Calculations on Cs₃As₅O₉ [P31m, trigonal] with SevenNet-l3i5 (machine-learned potential) yield an atomic volume of 24 Å3/atom. In experiments on it, the volume is 21.95 Å³/atom (diffraction).
With HSE06@PBE, we obtain for GeSi2O6 [C222] (-2.25% uniaxial strain along [001], other dimensions held) a calculated band gap E_g of 6.7 eV.